Calculated properties

| compound | space group | system | functional | result | experiment |
|---|---|---|---|---|---|
| Ge2ON2 | Cmc21 | (1 1 0) surface | r²SCAN | semi-local DFT electron affinity (EA) 3.88 eV; ionization potential (semilocal DFT) 7.28 eV | - |
| TlSr8Cu15O16 | C2/m | - | HSE | net magnetic moment μ 0.00 Bohr magnetons per atom | - |
| AgCu15Al16Se24S8 | P1 | - | B3LYP | E_f -0.95 eV/atom | - |
| HgSb2 | P-3m1 | (0001) surface | r²SCAN+rVV10 | E_vac − EF 4.20 eV | - |
| ZnGa2GeN4 | Pmn21 | (1 1 0) surface | r²SCAN | VBM depth below vacuum 5.91 eV | - |
| Sc6Te3Se2 | C2/m | - | r²SCAN | elongation of the Wulff shape 1.01; flatness of the equilibrium crystal habit 1.008; percentage area of the main crystallographic form in the equilibrium habit 65 %; mean specific surface energy of the Wulff polyhedron 0.48 J/m²; ΔEf (5 nm particle) -1.184 eV/atom; equilibrium morphology sphericity 0.81 | - |
| ScCoC2 | P4/nmm | - | r²SCAN | bulk elastic modulus 216 GPa | - |
| La3Pt4Zn4 | Immm | - | r²SCAN | bulk elastic modulus 102 GPa | - |
| HoSbTe3 | R3m | (11-20) surface | the study of adsorption in HSE06+D4 (starting from r²SCAN+rVV10's structures) | HSE06-D4 adsorption energy of CO -0.73 eV | - |
| AlVO3 | R3c | - | r²SCAN+U | volume 9.3 Å³/atom | - |
| TiNi15Al4 | P4/mmm | - | r²SCAN | E_f -0.44 eV/atom | - |
| Sb4SiSe8 | F-43m | - | r²SCAN+rVV10 | lowest E_f (antisite pair) 1.08 eV | - |
| Ti8C4N | R-3m | - | r²SCAN | theoretical density 4.67 g/cm3; energy relative to the most stable decomposition products 15 meV/atom; cohesive energy 6.60 eV/atom; DOS at EF 0.39 per eV per atom | - |
| YAl16Sb15O48 | R3 | - | HSE | calculated Eg (with SOC) 3.84 eV | - |
| SnGe2O6 | P-31m | - | r²SCAN+rVV10 | net magnetic moment μ 0.00 Bohr magnetons per atom | - |
| Ca2GeO4 | Fd-3m | - | HSE | volume 12.9 Å³/atom | Ca2GeO4 (Pnma): volume 14.46 Å³/atom (295 K, diffraction) |